Simulation summary

| formula | space group | method | remark | result | expt. |
|---|---|---|---|---|---|
| beta-dimolybdenum nitride | - | r2SCAN+D4 | - | lattice constant a 4.246 Å; lattice constant c 7.900 Å | a = 4.2, c = 8.01 Å (tetragonal) |
| Ni3TeO6 | R3 | revPBE+D3 | D3 may have made this false | lattice constant a 5.128 Å; lattice constant c 13.830 Å | a = 5.109, c = 13.767 Å (292 K, X-ray diffraction) |
| full-Heusler Ni2NbGa | - | LDA | - | lattice constant a 5.856 Å | a = 5.958 Å (Cu2MnAl type) |
| CeCu2Si2 | I4/mmm | PBE+D3 | - | lattice constant a 4.025 Å; lattice constant c 9.710 Å | a = 4.1, c = 9.91 Å (X-ray powder diffraction) |
| brannerite-type magnesium metavanadate | No. 12 | vdW-DF2 | it relaxed far from the starting structure | lattice constant a 10.382 Å; lattice constant b 3.193 Å; lattice constant c 8.013 Å; cell angle β 112.61 degrees | a = 9.279, b = 3.502, c = 6.731 Å (powder, X-ray diffraction, on the paper's own axes) |
| V2CAs MAX phase | - | SCAN | - | lattice constant a 3.091 Å; lattice constant c 11.258 Å | a = 3.11, c = 11.3 Å (MAX phase) |
| spinel manganese thiochromite | No. 227 | r2SCAN0 | - | lattice constant a 10.159 Å | a = 10.06 Å (spinel) |
| P2 S8 Zn3 | No. 118 | r2SCANh | - | lattice constant a 7.834 Å; lattice constant c 9.091 Å | a = 7.823, c = 9.053 Å (diffraction) |